With DFT (r2SCAN), we obtain for IrRu2Ti4 (P-1, #2) a calculated band gap of 0.00 eV. With hybrid DFT (HSE06), we obtain for a (0001)-oriented surface of Bi6AuPd3Sb2 (R-3, #148) (4.0 Å thin film) a calculated band gap of 0.00 eV. Calculations on Co6Ge2Si (P-62m, #189) with hybrid DFT (HSE06) (remark: doubtful: the cell isn't fully relaxed) yield a calculated band gap of 0.00 eV. Calculations on a (110)-oriented surface of NiPd2Pt2Fe5 (P4mm, #99) (7.5 Å thin film) with HSE12 yield a calculated band gap of 0.00 eV. With hybrid DFT (HSE06), we obtain for an isolated sheet of MoWSTe3 (P21/m, #11) (1L) a calculated band gap of 1.61 eV. Calculations on AuNaSe2 (P21/c, #14) with vdW-DF-cx yield a calculated band gap of 0.84 eV. Calculations on a (110)-oriented surface of In2PdSc (C2/m, #12) (6.7 Å thin film) with HSE12 yield a calculated band gap of 0.00 eV. Calculations on a (100)-oriented surface of Sn3Ge5C2 (Imm2, #44) (7.7 Å thin film) with rev-vdW-DF2 yield a calculated band gap of 0.00 eV. Calculations on the (010) surface of W2Mo2Co (Cm) (4.7 Å film) with hybrid DFT (HSE06) yield a calculated band gap of 0.00 eV. Calculations on a (110)-oriented surface of InAgCa2 (Fm-3m, #225) (7.9 Å thin film) with DFT (r2SCAN) yield a calculated band gap of 0.00 eV. Calculations on NiRuTa2Si2 (R3m, #160) with HISS yield a calculated band gap of 1.40 eV. Calculations on bcc Li with mBEEF yield a calculated band gap of 0.00 eV. Measurements on Li (Im-3m) find a band gap of 0 eV (bcc, a metal, no gap). With DFT-PBEsol, we obtain for the (110) surface of B2 RhGa (Pm-3m) (4.2 Å film) a calculated band gap of 0.00 eV. With DFT (r2SCAN), we obtain for a (10-11)-oriented surface of Zn6AgAu8 (R-3, #148) (11.9 Å thin film) a calculated band gap of 0.00 eV. Calculations on a (110)-oriented surface of Nb2Ta2Ti (C2/m, #12) (4.3 Å thin film) with r2SCAN+SOC yield a calculated band gap of 0.00 eV. Calculations on a (110)-oriented slab of TaInBaO5 (ca. 11 Å thick, in the ordered crystal's own setting) with hybrid DFT (HSE06) yield a calculated band gap of 4.16 eV. Calculations on an isolated sheet of Sn2VSe6 (C2/m, #12) (2 monolayers) with r2SCAN+D3(BJ) (remark: doubtful: the gap is so narrow that the bands may be crossed or inverted) yield a calculated band gap of 0.05 eV. With hybrid DFT (HSE06), we obtain for a (100)-oriented surface of Zn4CdS5 (Imm2, #44) (3.8 Å thin film) a calculated band gap of 3.73 eV. When Zn4CdS5 (alloy, F-43m) is measured, the band gap is 3.25 eV (film, 190 nm, optical absorption). With hybrid DFT (HSE06), we obtain for La5BaSb6 (C2/m, #12) a calculated band gap of 0.00 eV. Calculations on a (100)-oriented slab of CaRbSb (thickness t ≈ 11 Å) with hybrid DFT (HSE06) yield a calculated band gap of 1.61 eV. Calculations on VW (Cmmm) with hybrid DFT (HSE06) yield a calculated band gap of 0.00 eV. With WC, we obtain for the (0001) surface of Fe2Co3 (R-3m) (4.0 Å film) a calculated band gap of 0.00 eV. With r2SCAN0, we obtain for SrSiVBiO8 (P3, #143) a calculated band gap of 3.86 eV. With DFT-PBEsol, we obtain for the (110) surface of TiNiAg (I4mm) (6.7 Å film) a calculated band gap of 0.00 eV.